{"formula": "Sc5Si3", "sg": "P6_3/mcm", "case": "substitutional Bi impurity at the Si site, 1 in every 12 substituted", "xc": "r²SCAN", "cell length a [Å]": 7.945, "cell length c [Å]": 5.855, "average of the 11 shortest interatomic distances from the doping site [Å]": 3.075, "per-atom volume change ΔV/V0 [%]": 1.855}
{"formula": "Cr2CoC", "sg": "Pnma", "xc": "GGA-PBEsol", "cell length a [Å]": 5.132, "b-axis length [Å]": 6.449, "cell length c [Å]": 4.424, "density [g cm⁻³]": 7.936, "mean distance to the closest neighbouring atom [Å]": 1.983, "shortest interatomic contact [Å]": 1.922}
{"formula": "WV2O6", "sg": "P42/mnm", "case": "Ta substituting for V, 1 in 8", "xc": "r²SCAN", "cell length a [Å]": 4.651, "cell length c [Å]": 8.918, "average of the 6 shortest interatomic distances from the doping site [Å]": 1.982, "per-atom volume change ΔV/V0 [%]": 1.902}
{"formula": "ZnLiNaO2", "sg": "P3m1", "case": "substitutional Ca impurity at the Na site, 1 in every 9 substituted", "xc": "r²SCAN", "cell length a [Å]": 3.299, "cell length c [Å]": 5.791, "average of the 9 shortest interatomic distances from the doping site [Å]": 2.497, "per-atom volume change ΔV/V0 [%]": 2.031}
{"formula": "ordered InAs0.5Sb0.5", "sg": "P1", "case": "substitutional Ge impurity at the Sb site (site 1 of 2), 1 in every 8 substituted", "xc": "r²SCAN", "cell length a [Å]": 4.453, "b-axis length [Å]": 7.702, "cell length c [Å]": 7.731, "average of the 4 shortest interatomic distances from the doping site [Å]": 2.621, "per-atom volume change ΔV/V0 [%]": -1.563}
{"formula": "H4MnO2Cl2", "sg": "C2/m", "xc": "r²SCAN+D3(BJ)", "remark": "not the ground state", "cell length a [Å]": 7.210, "b-axis length [Å]": 8.580, "cell length c [Å]": 3.655, "density [g cm⁻³]": 2.398, "mean distance to the closest neighbouring atom [Å]": 1.372, "conventional unit cell angle β [deg]": 97.63, "experimental value": "a = 7.406, b = 8.803, c = 3.688 Å (298 K, X-ray powder diffraction, on the paper's own axes), density = 2.272 g/cm³ (pycnometry)"}
{"formula": "Hf4BN2", "sg": "Cmcm", "case": "substitutional O impurity at the N site, 1 in every 12 substituted", "xc": "r²SCAN", "cell length a [Å]": 3.272, "b-axis length [Å]": 10.56, "cell length c [Å]": 11.02, "average of the 6 shortest interatomic distances from the doping site [Å]": 2.290, "per-atom volume change ΔV/V0 [%]": -0.019}
{"formula": "Al2Ca2Se5", "sg": "P-3m1", "xc": "r²SCAN+D3(BJ)", "cell length a [Å]": 3.999, "cell length c [Å]": 16.66}
{"formula": "Pd5MgTe", "sg": "P4/mmm", "xc": "r²SCAN", "cell length a [Å]": 4.024, "cell length c [Å]": 7.336}
{"formula": "SnNi9Hf2", "sg": "P4/mmm", "xc": "r²SCAN", "cell length a [Å]": 3.695, "cell length c [Å]": 11.04}
{"formula": "Au4Pd5Mg4", "sg": "C2/m", "xc": "r²SCAN", "cell length a [Å]": 14.38, "b-axis length [Å]": 4.058, "cell length c [Å]": 10.16, "conventional unit cell angle β [deg]": 134.9}
{"formula": "GaIn4As3Sb2", "sg": "Cm", "xc": "r²SCAN", "cell length a [Å]": 7.603, "b-axis length [Å]": 4.389, "cell length c [Å]": 18.17}